## CoNi2F6 (space group P312)
PBE results
V/N: 11 Å3/atom

## Li2B2S5 (space group Cmcm)
r2SCAN results
V/N: 20 Å3/atom
lab value: volume 19.45 Å³/atom (diffraction)

## NaNbO3 (space group P2/m)
PBE results
V/N: 13 Å3/atom
lab value: NaNbO3 (Pbcm): volume 11.89 Å³/atom (diffraction)

## Ti3CaO5 (space group Cmcm)
r2SCAN results
V/N: 11 Å3/atom

## (C2Cl6)(Cl2)2(NH3)2 (space group P-3m1)
r²SCAN+D4 results
V/N: 22 Å3/atom

## FeK2F6 (space group Fm-3m)
PBE results
V/N: 16 Å3/atom

## sodium metaantimonate (space group R-3c)
r2SCAN results
V/N: 11 Å3/atom
lab value: NaSbO3 (R-3): volume 12.92 Å³/atom (diffraction)

## Fe5Co4Ge3O16 (space group Cm)
r²SCAN+U results
V/N: 11 Å3/atom